Computed values

crystal; space group; method; remark; result; measured
Be12MgC5N2; R-3m, no. 166; HSE; -; calculated min. direct gap 4.40 eV; -
InErCs2Br6; I4/m, no. 87; HSE; 4f levels left out; "calculated min. direct gap 3.54 eV; calculated band gap including spin-orbit coupling 3.44 eV"; -
RhCaF6; R-3, no. 148; HSE; -; "calculated min. direct gap 2.40 eV; density ρ 3.27 g/cm3; formation energy ΔE_cp relative to the most competing phases 6 meV per atom"; -
ZnHgF4; Cmc2_1, no. 36; HSE; -; "calculated min. direct gap 3.75 eV; calculated band gap including spin-orbit coupling 3.55 eV"; -
Ge3N4; Imma, no. 74; HSE; -; "calculated min. direct gap 2.05 eV; calculated band gap including spin-orbit coupling 2.05 eV"; -
MgF2; Pn-3m; HSE; -; calculated min. direct gap 8.63 eV; MgF2 (P42/mnm): band gap 12.4 eV (reflectance)
YCoTiI7; P-1; r²SCAN+U+rVV10; -; calculated min. direct gap 1.30 eV; -
B3O3N; P63/mmc; HSE; -; calculated min. direct gap 6.78 eV; -